Within PBEsol, Ba2SnTiO6 (P4mm) is found to have a volume per atom of 13.4 Å^3/atom.

Within PBE, MoWO6 (No. 85) (under uniaxial strain of -1.5% in the [100] direction) is found to have a volume per atom of 14.0 Å^3/atom.

demicheleite-(Br) (BiSBr) (No. 62) was studied in r²SCAN+D3(BJ), where its volume per atom equals 27.5 Å^3/atom. As measured, it has a volume of 26.00 Å³/atom (diffraction).

Within GFN1-xTB (tight binding), Si2GeSn (No. 156) (4 GPa) is found to have a volume per atom of 23.7 Å^3/atom.